Crystal & Space group & System & Functional & Remark & Atomic volume [Å^3/atom] & measured \\
\hline
GaSbS2 & P2/c & - & PET-OMat-S (machine-learned potential) & - & 22.4 & - \\
cesium hexafluoroaurate & #148 & -1% (10-10) biaxial strain & DFT-PBEsol & - & 18.0 & - \\
In3AlAs3P & Pmm2 & - & PET-OMAD-S (machine-learned potential) & - & 26.0 & - \\
PbSi$_7$ & #156 & - & PET-OMAD-S (machine-learned potential) & - & 22.0 & - \\
YInO3 & Pnma & at 6 GPa & DFT-HSE06 & - & 12.4 & YInO3 (P63cm) at ambient pressure: volume 13.86 Å³/atom (diffraction) \\
NiAs-type AlP & P63/mmc & - & GFN1-xTB (tight binding) & - & 17.6 & - \\
InAl$_2$P$_2$Sb & #156 & +1.2% (0001) biaxial strain & DFT-PBEsol & - & 24.9 & - \\
aluminium vanadate & #13 & - & DFT (LDA) & - & 8.9 & - \\
PbCd3SeS3 & Cm & - & SevenNet-0+D3(BJ) (machine-learned potential) & - & 28.2 & - \\
MgTi$_3$N & #221 & - & DFT (LDA) & - & 13.9 & - \\
Cd$_2$MnS$_3$ & #186 & +2% (11-20) biaxial strain & DFT-PBEsol & not the ground state & 23.9 & - \\
In$_3$Al$_2$P$_2$As$_3$ & #160 & - & r2SCAN+D3(BJ)-ATM+SOC & - & 24.8 & - \\
infinite-layer CaCuO$_2$ & - & - & DFT (LDA) & - & 11.0 & - \\
Sr$_2$Cu$_3$Sn & #166 & - & DFT-HSE06 & - & 22.4 & - \\
LiTaIrAl & #216 & - & DFT (LDA) & - & 13.9 & - \\
Hg3Pb2Se5 & R3m & - & DFT-r2SCAN & - & 33.1 & - \\
Mg$_2$AsCl & #123 & - & vdW-DF2 & - & 22.5 & - \\
SmBi2O4Br & P4/mmm & - & MACE-MPA-0 (machine-learned potential) & - & 18.3 & volume 17.56 Å³/atom (diffraction) \\
MgZrIrCu & #216 & - & HISS & - & 16.2 & - \\
CoPt$_3$ & #166 & - & PET-OMat-S (machine-learned potential) & - & 14.6 & CoPt3 (Pm-3m): volume 14.06 Å³/atom (diffraction) \\
NaAgCdPbO4 & I-4 & - & DFT-PBEsol & - & 16.6 & - \\
Sr$_3$ZnO$_4$ & #121 & - & DFT-PBEsol & - & 16.2 & - \\
MgIn$_2$HfO$_6$ & #146 & -1.5% [11-20] uniaxial strain & DFT-PBEsol & - & 12.0 & - \\
Ag2Al2SSe3 & C2 & +2.4% uniaxial strain along [100] & PET-OMAD-S (machine-learned potential) & - & 23.2 & - \\
Ca$_3$Cd$_2$Cu$_2$As$_4$ & #164 & -2.25% (11-20) biaxial strain & DFT-r2SCAN & - & 21.0 & - \\
SrCu$_4$P$_2$ & #166 & - & DFT-r2SCAN & - & 15.6 & - \\
Ag$_2$Cu & #139 & - & DFT-PBEsol & - & 14.9 & - \\
WPt$_2$ & #71 & -0.75% [100] uniaxial strain & DFT-PBEsol & - & 14.9 & - \\
Al$_5$PAsSb$_3$ & #160 & - & AM05 & - & 26.2 & - \\
zinc blende magnesium selenide & - & -1.2% (111) biaxial strain & DFT-PBEsol & - & 25.8 & - \\
coesite (silicon dioxide) & - & - & vdW-DF3-opt1 & - & 11.5 & volume 11.39 Å³/atom (diffraction) \\
Y$_2$NiZnSi$_2$ & #25 & - & HSEsol & - & 18.5 & - \\